According to PBE0, orthorhombic Ba$_2$GdInTe$_5$ (#36) has a theoretical energy band gap of 2.1 eV.

At the HSE06+D3 level, hexagonal Gd$_5$Si$_3$ (#193) shows a ΔE$_f$ of -0.8 eV per atom.

According to BEEF-vdW, tetragonal KBH$_4$ (#137) has a ΔE$_f$ of -0.4 eV per atom. Experiment gives KBH4 (Fm-3m) a formation enthalpy of -54.7 kcal/mol (298 K, solution calorimetry).

According to HSE06, corrected for spin-orbit coupling, monoclinic RbPb$_2$Cl$_5$ (#14) has a theoretical energy band gap of 4.0 eV. Experimentally, it has a band gap of 4.83 eV (monoclinic).

According to DFT (LDA), covellite CuS (remark: the same as without the splitting, since it is a metal in LDA) has a highest Γ phonon frequency (with NAC) of 456 cm⁻¹.

According to r2SCAN+rVV10, sursassite Mn$_2$Al$_3$Si$_3$O$_{11}$(OH)$_3$ has an aggregate shear modulus of 85.5 GPa, a polycrystalline elastic modulus E of 215 GPa, an isotropic Poisson's ratio of 0.260, an elastic stiffness constant C$_{11}$ of 240 GPa, an elastic stiffness constant C$_{12}$ of 98.1 GPa and an elastic stiffness constant C$_{13}$ of 89.5 GPa.

According to DFT-PBE, Mn3B4 (Immm) has a lattice constant a of 2.952 angstrom, a length of lattice vector b of 2.983 angstrom and a unit cell dimension c of 12.654 angstrom. When Mn3B4 (Immm) is measured, a = 2.96, b = 3.032, c = 12.86 Å (diffraction, on the paper's own axes).

At the BEEF-vdW level, rock-salt NaBr (Fm-3m) shows a lattice constant a of 6.044 angstrom. In the lab, NaBr (Fm-3m) shows a = 5.97 Å (rock-salt, 298 K).

At the r2SCAN0 level, matlockite-type BaClF (P4/nmm) shows a bulk modulus K of 48 GPa. Measurements on BaClF (P4/nmm) find a bulk modulus of 45 GPa (powder, high-pressure X-ray diffraction).

At the QSGW level, KBiSe2 (R-3m) (on the r2SCAN+rVV10 structure) shows a theoretical E$_g$^dir of 2.58 eV. Experimentally, KBiSe2 (alloy, Fm-3m) has a band gap of 0.84 eV (diffuse reflectance).

According to r2SCAN with its own U and V, skutterudite CeFe4P12 (using the r²SCAN-relaxed structure) has a theoretical energy band gap of 0.5 eV. In experiments on CeFe4P12 (Im-3), the band gap is 0.13 eV (filled skutterudite, single crystal, fit to activated behaviour).

According to HSE06+D3, monoclinic Bi$_2$Mo$_2$O$_9$ (#14) (remark: D3 may have made this false; of the electrons alone, at long wavelengths) has a refractive index (RI) of 2.17 and an optical anisotropy Δn of 0.0439.

At the HSEsol level, orthorhombic SrIn$_2$O$_4$ (#62) shows an average volume per atom of 13 Å³ per atom. In experiments on it, the volume is 13.10 Å³/atom (diffraction).

According to r2SCAN0, dysprosium gallium garnet (Dy$_3$Ga$_5$O$_{12}$) has an average volume per atom of 11 Å³ per atom. When it is measured, the volume is 11.65 Å³/atom (300 K, diffraction).

According to r2SCAN0, chalcopyrite CuInSe$_2$ has an aggregate shear modulus of 24.5 GPa, a polycrystalline elastic modulus E of 64.9 GPa, an isotropic Poisson's ratio of 0.325, an elastic stiffness constant C$_{11}$ of 80.3 GPa, an elastic stiffness constant C$_{12}$ of 51.5 GPa and an elastic stiffness constant C$_{13}$ of 52.6 GPa. In experiments on it, the shear modulus is 21.81 GPa (polycrystal, 295 K, from pulse-echo speeds of sound), the Young's modulus is 68.8 GPa (chalcopyrite, ultrasound) and the Poisson's ratio is 0.35 (polycrystal, 295 K, from pulse-echo speeds of sound).

At the BLYP level, CsCl-type TlBr (Pm-3m) shows a lattice constant a of 4.189 angstrom. In the lab, TlBr (Pm-3m) shows a = 3.97 Å (cubic).

According to HSEsol, chalcopyrite LiGaTe$_2$ (#122) has an average volume per atom of 29 Å³ per atom.

According to r2SCAN+D3, FeB-type HfSi has an average volume per atom of 17 Å³ per atom. Experiment gives it a volume of 16.97 Å³/atom (diffraction).

According to HSE06+D3, ErPO4 (I41/amd) (remark: the highest of several in any direction) has a wavenumber of the LO mode at the zone centre of 1225 cm⁻¹.

At the BEEF-vdW level, α-CaF$_2$ shows a longitudinal sound speed of 6.23 km/s, a shear sound velocity of 3.43 km/s and a Debye temperature (Θ$_D$) of 462 K. In the lab, it shows a longitudinal speed of sound of 6.696 km/s (273.1 K, Hill average of single-crystal constants), a transverse speed of sound of 3.62 km/s (fluorite) and a Debye temperature of 474 K (from Debye-type fit to thermal expansion).

At the DFT-PBE level, vacancy-ordered double perovskite Cs$_2$SnBr$_6$ shows an average volume per atom of 40 Å³ per atom.

At the rev-vdW-DF2 level, Cu (Fm-3m) shows a lattice constant a of 3.608 angstrom. As measured, it has a = 3.61 Å (fcc, 298 K).

According to hybrid DFT (HSE06), ZrCl3 (P63/mcm) has a theoretical energy band gap of 1.2 eV.

At the DFT-PBE level, CuAl2-type FeGe$_2$ shows a Fe spin magnetic moment m$_s$ of 1.43 Bohr magnetons. Experimentally, FeGe2 (I4/mcm) has an ordered moment of 1.2 μB (tetragonal Al2Cu type, for Fe).